Computed values

Formula	Space group	System	Functional	Volume [Å³/atom]	measured
calcium ferrite-type strontium indate	-	under biaxial strain of +1.6% in the (001) plane	r²SCAN	13.5	unstrained SrIn2O4 (Pnma): volume 13.10 Å³/atom (diffraction)
MgCdSe2	Pmn21	-	LDA	24.3	-